crystal, space group, system, theory, remark, highest optical phonon frequency at Γ [cm-1], expt.
In2TaAsO8, "Cmmm, No. 65", -, HSE06, without LO-TO splitting, 843, -
barium rhodium silicide BaRhSi3, "I4mm, No. 107", -, SevenNet-0 (machine-learned potential), without LO-TO splitting, 310, -
delafossite silver aluminum oxide, "R-3m, No. 166", at 3 GPa, PBEsol, without LO-TO splitting, 710, "AgAlO2 (3-layer polytype, R-3m) at ambient pressure: highest zone-centre phonon 711 cm⁻¹ (powder, Raman)"
MgZr3N, Pm-3m, -, SevenNet-0 (machine-learned potential), without LO-TO splitting, 454, -
TiIrAuCu intermetallic, "Pmmm, No. 47", -, PET-OMAD-S (machine-learned potential), without LO-TO splitting, 229, -
Co2FeAl intermetallic, "Fm-3m, No. 225", -3.6% uniaxial strain along [001], r2SCAN, without LO-TO splitting, 379, -
CoTe5, P2/m, -, PBEsol, without LO-TO splitting, 236, -
CuAgBi intermetallic, "P63mc, No. 186", -, HSE06, without LO-TO splitting, 154, -